Computed values

Task: estimate the PET-OMat-S (machine-learned potential) result for Rh$_{2}$CoY$_{2}$Ge (C2/m).
Answer: volume per atom 17 A^3/atom

Task: estimate the MACE-MPA-0 (machine-learned potential) result for Cu$_{3}$KO$_{2}$ (P-3m1).
Answer: Hill shear modulus 10.48 GPa, Young's modulus (Voigt–Reuss–Hill average) 28.46 GPa, elastic constant C$_{11}$ 58.37 GPa, elastic constant C$_{12}$ 30.55 GPa, elastic constant C$_{13}$ 19.72 GPa and elastic constant C$_{33}$ 48.86 GPa

Task: estimate the r2SCAN+D3(BJ) result for SnLu$_{2}$N (R-3m).
Answer: average DOS within approximately ±0.2 eV of the Fermi level 0.232 states/eV per atom and ⟨v$_{F}$⟩ 6.736 10⁵ m/s

Task: estimate the HSE result for monoclinic AlAs3GaIn2P (Cm, no. 8) (-1% (001) biaxial strain).
Answer: lattice parameter a 13.55 Å, b-axis lattice constant 4.086 Å, lattice constant c 7.200 Å, crystallographic density D$_{x}$ 4.916 g/cm^3, mean nearest-neighbour distance 2.453 Å and minimum distance from In to its nearest neighbors 2.537 Å

Q: What does r²SCAN give for Cu$_{3}$AsTe$_{4}$ (I-42m)?
A: The volume per atom is 27 A^3/atom.

Task: estimate the HSE result for IrAs$_{2}$ (P2$_{1}$/c) (in the unit cell of CoAs$_{2}$).
Answer: calculated energy gap 1.6 eV
In experiments on unstrained IrAs2 (P21/c), the optical gap is 1.0 eV (300 K, direct, approximate).

Task: estimate the r²SCAN result for Mn$_{3}$Si (Pm-3n) (in the unit cell of Mo$_{3}$Si).
Answer: net magnetization 2.7 μ_B/atom

Q: What does optB88-vdW give for Ca3SbIBr2 (P4/mmm, tetragonal)?
A: The m$_{e}$* is 0.34 m0.

Task: estimate the r2SCAN+D3(BJ) result for Au$_{2}$BrI (P-42$_{1}$m) (+0.5% strain applied along the [110] axis) (remark: without LO-TO splitting).
Answer: highest Γ-point phonon frequency 228 cm⁻¹

Q: What does DFT-LDA give for Au$_{5}$Mn (P-62m) (under an applied pressure of 3 GPa)?
A: The average DOS within approximately ±0.2 eV of the Fermi level is 0.452 states/eV per atom, the spin polarization around the Fermi energy is -31.77 % and the largest atomic spin magnetic moment is 3.802 μ_B.

Task: estimate the DFT-LDA result for PbAgBr$_{3}$ (Pm) (remark: doubtful).
Answer: directionally averaged hole effective mass (harmonic mean) 1.027 m0

Task: estimate the GGA-PBEsol result for RhTa$_{2}$Si$_{2}$ (P4/mbm).
Answer: room-temperature resistivity 84 uOhm cm

Q: What does r²SCAN give for Au$_{5}$Nb (P2/m)?
A: The lattice parameter a is 4.397 Å, the b-axis lattice constant is 4.006 Å, the lattice constant c is 6.398 Å, the crystallographic density D$_{x}$ is 16.91 g/cm^3, the mean nearest-neighbour distance is 2.807 Å and the Nb–neighbour distance averaged over the 12 closest atoms is 2.910 Å.

Q: What does WC give for L21 GaMnCo$_{2}$?
A: The net magnetization is 1.0 μ_B/atom.
In the lab, it shows a saturation moment per atom of 1.012 μB (L21 full Heusler (Cu2MnAl type), magnetometry).

Q: What does MACE-MPA-0 (machine-learned potential) give for Pb6CdSTe6 (R3m) (+1.5% biaxial strain in the (0001) plane) (remark: without LO-TO splitting)?
A: The highest Γ-point phonon frequency is 200 cm⁻¹.

Q: What does r²SCAN give for RhNi$_{3}$Mn$_{2}$Sc$_{2}$ (Fmmm)?
A: The volume per atom is 14 A^3/atom.